First-principles data

| Formula | Space group | System | Functional | Remark | Result | observed |
|---|---|---|---|---|---|---|
| CaYNO | P4/mmm | - | TM | - | mean atomic volume 14.3 Å^3/atom | - |
| TaMoC2 | P-6 | - | DFT (PBEsol) | - | room-temperature resistivity 76.6 μΩ cm | - |
| HfPt2Si2 | I4/mmm | - | r2SCAN meta-GGA | - | lowest ω_opt(Γ) (< 0 if imaginary) -70.99 cm-1 | - |
| Pd3AgCu2 | P4/mmm | - | HSE06 hybrid DFT | - | lowest ω_opt(Γ) (< 0 if imaginary) 93.83 cm-1 | - |
| CoSn2 | I4/mcm | uniaxially strained by -1.5% along [110] | SG4 | - | calculated bandgap energy 0.00 eV | - |
| LaPt2Al3 | P6/mmm | - | r2SCAN meta-GGA | - | formation energy from the elements -1.05 eV per atom | - |
| KHg2InSe4 | I222 | under +4.5% shear between [100] and [010] | DFT (PBEsol) | - | total energy per atom referenced to zero strain 2.551 meV/atom; shearing stress (τ) 0.604 GPa | - |
| HfNb4 | Fmmm | - | DFT (PBEsol) | - | calculated bandgap energy 0.00 eV | - |
| zinc-blende CdS | F-43m | +1% uniaxial strain along [110] | PET-OMAD-S (machine-learned potential) | - | mean atomic volume 24.8 Å^3/atom | unstrained CdS (F-43m): volume = 24.81 Å³/atom (diffraction) |
| SrNiZnAl2 | I4mm | - | PBEsol+DMFT | - | largest long-lived d-shell local moment in the paramagnetic state 0.052 Bohr magnetons; instantaneous d-shell moment (maximum over sites) 0.922 Bohr magnetons; quasiparticle mass renormalisation 1.085 | - |
| AgNO3 | R-3c | under +1.5% shear between [0001] and [11-20] | r2SCANh | - | calculated bandgap energy 2.97 eV | - |
| Sr2LaFeO6 | Fm-3m | - | MACE-MPA-0 (machine-learned potential) | not the ground state | isotropic shear modulus μ (Hill approximation) 38.61 GPa; Hill-averaged Young's modulus 104.0 GPa; elastic constant C11 199.7 GPa; elastic constant C12 69.48 GPa; elastic constant C44 26.82 GPa; Poisson's ratio from the Hill-averaged bulk and shear moduli 0.346 | - |
| Mg3Cu2In | P4/mmm | - | r2SCAN+SOC | - | density of electronic states g(E) within roughly 0.2 eV on either side of the Fermi level 0.289 states/eV per atom | - |
| ε-Ti2N | P42/mnm | uniaxially strained by +1.5% along [110] | SCAN | - | density of electronic states g(E) within roughly 0.2 eV on either side of the Fermi level 0.465 states/eV per atom | - |
| Cu2HgIn2Se4S | Cm | - | r2SCAN meta-GGA | - | calculated density 6.071 g cm⁻³; mean NN distance 2.433 Å; length of lattice vector a 21.52 Å; b 4.115 Å; c-axis length 5.805 Å; β (conventional cell) 105.5 degrees | - |
| ordered Ba0.5Sr0.5Zn2InGa | Amm2 | - | r2SCAN+rVV10+SOC | - | formation energy from the elements -0.37 eV per atom | - |
| Zr3RhAl3Sn2 | P-62m | - | PET-OMat-S (machine-learned potential) | - | isotropic shear modulus μ (Hill approximation) 47.68 GPa; Hill-averaged Young's modulus 124.0 GPa; elastic constant C11 151.3 GPa; elastic constant C12 79.34 GPa; elastic constant C13 76.91 GPa; elastic constant C33 166.2 GPa | - |
| BaAlAs2O8 | P-3m1 | - | DFT (PBEsol) | - | lowest ω_opt(Γ) (< 0 if imaginary) -66.28 cm-1 | - |
| VMn2 | I4/mmm | - | HISS | - | mean atomic volume 11.2 Å^3/atom | - |
| Mg2CdZn3Te6 | P3m1 | +1.6% biaxial strain in the (0001) plane | GW (G0W0@HSE06) | - | calculated minimum direct energy gap 2.482 eV | - |
| Tl2AgBiCl6 | Fm-3m | - | PET-OMAD-S (machine-learned potential) | - | mean atomic volume 29.2 Å^3/atom | - |
| Rb2VMnF6 | Fm-3m | - | r2SCAN meta-GGA | - | mean atomic volume 14.8 Å^3/atom | - |
| ordered Ba0.5Sr0.5InO3 | Fm-3m | - | DFT-LDA | - | density of electronic states g(E) within roughly 0.4 eV on either side of the Fermi level 0.758 states/eV per atom; isotropic shear modulus μ (Hill approximation) 56.59 GPa; Hill-averaged Young's modulus 147.7 GPa; max. Γ phonon freq. (computed cell) 702.2 cm-1; Poisson's ratio from the Hill-averaged bulk and shear moduli 0.305; isotropic aggregate VP 5.554 km s⁻¹ | - |
| HfNbZn2 | Fm-3m | - | DFT-LDA | - | density of electronic states g(E) within roughly 0.2 eV on either side of the Fermi level 1.034 states/eV per atom; Fermi velocity averaged over the Fermi surface 2.473 10⁵ m/s | - |
| TeAsCl | P63mc | uniaxially strained by -2.4% along [1-100] | PET-MAD-S 1.6+D3(BJ) (machine-learned potential) | - | mean atomic volume 26.5 Å^3/atom | - |
| Pb2CuZnO4 | P4/mmm | - | HSE06 hybrid DFT | - | mean atomic volume 16.0 Å^3/atom | - |
| PdB | I41/amd | - | r2SCAN+SOC | - | density of electronic states g(E) within roughly 0.2 eV on either side of the Fermi level 0.295 states/eV per atom | - |
| TaW3 | P4/mmm | - | r2SCAN meta-GGA | - | mean atomic volume 16.3 Å^3/atom | - |
| Zn6S2Te3Se | Cm | - | r2SCAN meta-GGA | - | incompressibility 59 GPa | - |
| SrBiS2Cl | C2/m | on the lattice of CaBiS2Cl | DD-RSH-CAM+SOC | - | calculated minimum direct energy gap 2.955 eV | - |
| SrMgAl | P4/nmm | - | r2SCAN meta-GGA | - | mean atomic volume 29.5 Å^3/atom | - |
| Ga2GeTe | I-42d | - | BEEF-vdW | - | mean atomic volume 28.4 Å^3/atom | - |